- Mn2FeGa (P4/mmm, no. 123), neutral Mn-on-Ga antisite defect, calculated in a cell of 32 atoms: mBEEF (remark: doubtful) density of states within about 0.4 eV of the Fermi level 0.703 states/eV per atom, spin polarisation near the Fermi level 14.13 %, net spin moment of the cell 55.13 μB, largest spin moment on one atom 3.238 μB
- SnS (P212121), (001) surface, 8.3 Å film: WC computed smallest direct gap 1.418 eV [experiment: bulk SnS (orthorhombic, Pnma): smallest direct gap = 1.3 eV]
- Y2NiZn (Fm-3m, no. 225): HSE12s density of states within about 0.4 eV of the Fermi level 0.565 states/eV per atom
- rutile IrO2, (1 0 1)-oriented surface, film 10.3 angstroms in thickness: PBEsol work function 5.26 eV
- Sn2HgBi2 (P-1, no. 2), (1 0 0)-oriented surface, film 17.6 angstroms in thickness: PBEsol density of states within about 0.2 eV of the Fermi level 0.487 states/eV per atom
- BaAuSn (P63/mmc, no. 194): MACE-MPA-0 (machine-learned potential) bulk modulus 33 GPa
- MgTl2SiTe2Se2 (C2, no. 5): PBEsol formation energy -0.49 eV per atom
- FePd2O6, Ni on the Pd site in a sheet, 1/8 substitution: r2SCAN+rVV10 (remark: doubtful: the cells may be in different spin or electronic states, so their differences needn't come from the stated change) work function 7.18 eV
- Ba3Au4Cu2 (C2/m, no. 12), (0 0 1)-oriented surface, film 8.7 angstroms in thickness: SOGGA work function 2.90 eV
- Cu2Al3 (P-3m1, no. 164), Ta on the Al site (6-fold site), 1/27 substitution: PET-OMat-S (machine-learned potential) substitution energy 1.83 eV
- Ni7Ge2Si (I4/mmm), (100) surface, 7.2 Å film: r2SCAN density of states within about 0.2 eV of the Fermi level 0.716 states/eV per atom
- TaCo3 (P63/mmc, no. 194), Ni on the Co site, 1/18 substitution: PBEsol (remark: doubtful: the average over energy may be far from the value at the Fermi level itself, and can even change the other way) density of states within about 0.4 eV of the Fermi level 1.058 states/eV per atom
- IrCo7 (R-3m, no. 166), (11-20)-oriented surface, film 5.1 angstroms in thickness: PBEsol net magnetic moment 1.53 μB per atom
- La3Ag2Zn, film, in (110) orientation,, ≈11-Å-thick layer, film plane {110} in the underlying cubic frame: HSE06 computed band gap 0.00 eV
- In2NAs (P1, no. 1), neutral As self-interstitial, supercell size: 24 atoms, reference: pure elements: r2SCAN+D4 (remark: doubtful) formation energy 2.46 eV
- MnAl (Pm-3m, no. 221), Li on the Al site, 1/16 substitution: PBEsol density of states within about 0.4 eV of the Fermi level 0.910 states/eV per atom, spin polarisation near the Fermi level -72.24 %, net spin moment of the cell 31.42 μB, largest spin moment on one atom 2.164 μB
- IrPt2Sn4 (R-3m, no. 166): PET-OMat-S (machine-learned potential) elastic constant C44 44.44 GPa, Poisson's ratio (Hill average) 0.355, longitudinal speed of sound in a polycrystal 3.737 km/s, transverse speed of sound in a polycrystal 1.774 km/s, elastic Debye temperature 213.2 K
- Ca3Pt6PdB2 (C2/m), Al substituting for Pt, 1 in 18: HISS density of states within about 0.4 eV of the Fermi level 0.220 states/eV per atom
- KSnBr3 (Cmcm, no. 63), (1 0 0)-oriented surface, film 8.6 angstroms in thickness: HISS ionization potential 5.61 eV
- SrMg2AuGa (I4mm, no. 107), Zn on the Mg site, 1/10 substitution: HSE06 substitution energy 0.09 eV
- MoRu2Al (P4/mmm, no. 123), (1 1 0)-oriented surface, film 4.2 angstroms in thickness: HSE06 work function 4.81 eV
- Ca2Ga2Al5 (P4/mmm, no. 123), Sn on the Ga site, 1/8 substitution: r2SCAN density of states within about 0.4 eV of the Fermi level 0.310 states/eV per atom
- Fe5CoNi4 (P4/mmm, no. 123): PBEsol net magnetic moment 1.65 μB per atom
- RbK2Bi (P-6m2), (11-20) surface, 9.3 Å film: WC (remark: doubtful: it includes the strain energy of another functional's geometry) surface energy 0.32 J/m²
- Ni2CuAl4 (R-3m): MACE-MPA-0 (machine-learned potential) volume 13.5 Å³ per atom
- Nb8Ni (I4/mmm, no. 139), (1 0 0)-oriented surface, film 19.1 angstroms in thickness: HSE06 computed band gap 0.00 eV
- KScTi2O6 (C2/c): HSE06 volume 15.9 Å³ per atom
- KThCuS3 (Cmcm, no. 63): r2SCAN lattice constant a 4.084 Å, lattice constant b 13.93 Å, lattice constant c 10.60 Å [experiment: a = 4.076, b = 13.864, c = 10.541 Å (on the paper's own axes)]
- Co2FeGe (Pm-3m, no. 221): r2SCAN formation energy -0.15 eV per atom [experiment: Co2FeGe (Fm-3m): formation enthalpy = -0.12 eV per atom (give or take 0.022, at 298 K, by direct synthesis calorimetry)]
- ScVO3 (R-3, no. 148): HSE06 net magnetic moment 0.40 μB per atom
- V3Rh5 (Amm2): SevenNet-l3i5 (machine-learned potential) formation energy -0.39 eV per atom
- Zr12C6AsP2Se3 (P-62m): LDA density of states within about 0.4 eV of the Fermi level 0.381 states/eV per atom